Calculated properties

Task: estimate the HSE06 hybrid DFT result for Sc₃AlTe₄Se₂ [I4₁/amd].
Answer: theoretical minimum direct band gap 0.53 eV

Task: estimate the r²SCAN+rVV10 result for titanium tin oxide (TiSn₂O₄) [Pbam].
Answer: theoretical minimum direct band gap 0.98 eV
As measured, TiSn2O4 (P42/mbc) has a band gap of 1.5 eV (powder, surface photovoltage spectroscopy).

Q: What does HSE06 hybrid DFT give for ordered Mg₀.₅Zn₀.₅O [Imma]?
A: The theoretical minimum direct band gap is 4.80 eV, the ρ is 5.30 g/cm^3 and the energy relative to competing phases is 61 meV atom⁻¹.
In experiments on Mg0.5Zn0.5O (alloy, P63mc), the band gap is 4.5 eV (film).

Q: What does HSE06 hybrid DFT give for indium aluminum phosphide (In₂AlP₃) [Cmc2₁]?
A: The theoretical minimum direct band gap is 2.26 eV and the theoretical band gap with SOC is 2.24 eV.

Task: estimate the HSE06 hybrid DFT result for Cs2Sr3Ti4O11F2 [Fmm2].
Answer: theoretical minimum direct band gap 4.08 eV

Task: estimate the HSE06 hybrid DFT result for EuMg₃(BF₄)₈ [C2/m].
Answer: theoretical minimum direct band gap 4.44 eV

Task: estimate the HSE06 hybrid DFT result for calcium magnesium molybdenum sulfide (CaMgMo₆S₈) [P1].
Answer: theoretical minimum direct band gap 2.12 eV and theoretical band gap with SOC 2.05 eV

Task: estimate the HSE06 hybrid DFT result for tantalum oxide (Ta₂O₅) [C2/m].
Answer: theoretical minimum direct band gap 4.50 eV and theoretical band gap with SOC 3.73 eV
Experiment gives Ta2O5 (Amm2) a band gap of 4.0 eV (powder, diffuse reflectance). Experiment gives Ta2O5 (phase not stated) a band gap of 4.0 eV.

Task: estimate the HSE06 hybrid DFT result for ordered CsSr₀.₅Ca₀.₅I₃ [P2₁/c].
Answer: theoretical minimum direct band gap 5.11 eV

Task: estimate the HSE06 hybrid DFT result for Nd2GaIrO6 [P21/c] (remark: 4f levels left out).
Answer: theoretical minimum direct band gap 3.26 eV and theoretical band gap with SOC 3.09 eV

Q: What does HSE06 hybrid DFT give for ScVCo₂Bi₂ intermetallic [I-42d]?
A: The theoretical minimum direct band gap is 1.24 eV.

Task: estimate the HSE06 hybrid DFT result for CsInS2 [C2/c].
Answer: theoretical minimum direct band gap 3.36 eV

Task: estimate the HSE06+D3 result for Cd₆(SH)S₅Cl [Pmc2₁].
Answer: theoretical minimum direct band gap 2.36 eV, theoretical band gap with SOC 2.34 eV, ρ 4.58 g/cm^3 and energy relative to competing phases 33 meV atom⁻¹

Task: estimate the HSEsol result for ZnBe2O3 [Cmc21].
Answer: theoretical minimum direct band gap 5.84 eV, ρ 4.54 g/cm^3 and energy relative to competing phases 21 meV atom⁻¹

Task: estimate the HSE06 hybrid DFT result for Cs₃SbSe₃ [P2₁3].
Answer: theoretical minimum direct band gap 3.09 eV and theoretical band gap with SOC 3.00 eV

Q: What does r²SCAN+U+rVV10 give for ordered W₀.₅Mo₀.₅O₃ [P-1]?
A: The theoretical minimum direct band gap is 2.36 eV.

Task: estimate the HSE06 hybrid DFT result for BaCuB₂O₅ [C2].
Answer: theoretical minimum direct band gap 4.27 eV

Q: What does HSE06 hybrid DFT give for alpha-OsP₄?
A: The theoretical minimum direct band gap is 1.72 eV.
Experiment gives OsP4 (h, triclinic, P-1) a band gap of 0.6 eV (powder, 450 to 500 K, thermal gap, twice the resistivity activation energy, resistivity vs temperature).

Task: estimate the HSE06 hybrid DFT result for calcium bismuth sulfide (CaBi₂S₄) [R-3m].
Answer: theoretical minimum direct band gap 2.37 eV, ρ 5.04 g/cm^3 and energy relative to competing phases 32 meV atom⁻¹

Q: What does HSE06 hybrid DFT give for RhBO3 [P21/m]?
A: The theoretical minimum direct band gap is 2.90 eV.

Q: What does HSE06 hybrid DFT give for HoAlTeO₆ [P312] (remark: 4f levels left out)?
A: The theoretical minimum direct band gap is 5.74 eV and the theoretical band gap with SOC is 5.49 eV.

Q: What does HSE06 hybrid DFT give for lithium iron oxide (LiFeO₂) [P6₃mc]?
A: The theoretical minimum direct band gap is 2.67 eV, the ρ is 4.30 g/cm^3 and the energy relative to competing phases is 54 meV atom⁻¹.
As measured, LiFeO2 (cubic, Fm-3m) has a density of 4.368 g/cm³ (single crystal).

Q: What does r²SCAN+rVV10 give for Cu2MgTiTe4 [P-42m]?
A: The theoretical minimum direct band gap is 1.17 eV.

Task: estimate the HSE06 hybrid DFT result for potassium strontium oxide (K₂SrO₂) [Pbcn].
Answer: theoretical minimum direct band gap 3.14 eV, theoretical band gap with SOC 3.14 eV and ρ 2.99 g/cm^3

Task: estimate the HSE06 hybrid DFT result for zincblende Ge₀.₅Si₀.₅.
Answer: theoretical minimum direct band gap 2.54 eV and theoretical band gap with SOC 1.03 eV
In experiments on Ge0.5Si0.5 (alloy, amorphous), the optical gap is 1.43 eV (film, hydrogenated a-Si,Ge:H, about 50 at.% Ge, magnetron sputtered, Tauc plot).

Q: What does HSE06 hybrid DFT give for KBa4Sr3Bi3Te3 [R3]?
A: The theoretical minimum direct band gap is 1.66 eV and the theoretical band gap with SOC is 1.20 eV.

Q: What does HSE06 hybrid DFT give for Ga4AsP3 [P-43m]?
A: The theoretical minimum direct band gap is 1.94 eV.

Q: What does HSE06 hybrid DFT give for copper cadmium hafnium sulfide (Cu₂CdHfS₄) [P-42m]?
A: The theoretical minimum direct band gap is 2.82 eV and the theoretical band gap with SOC is 2.64 eV.

Q: What does HSE06 hybrid DFT give for La6O8(O2) [C2/m]?
A: The theoretical minimum direct band gap is 5.34 eV and the theoretical band gap with SOC is 5.27 eV.

Task: estimate the r²SCAN+rVV10 result for Ce2O2S [P-3m1].
Answer: theoretical minimum direct band gap 0.44 eV

Task: estimate the HSE06 hybrid DFT result for Cd₆Zn(SH)S₆Cl [Cm].
Answer: theoretical minimum direct band gap 2.47 eV and theoretical band gap with SOC 2.46 eV

Q: What does r2SCAN meta-GGA give for tin oxide (SnO₂) [Pnma]?
A: The theoretical minimum direct band gap is 2.22 eV.
When SnO2 (P42/mnm) is measured, the band gap is 3.6 eV (bulk).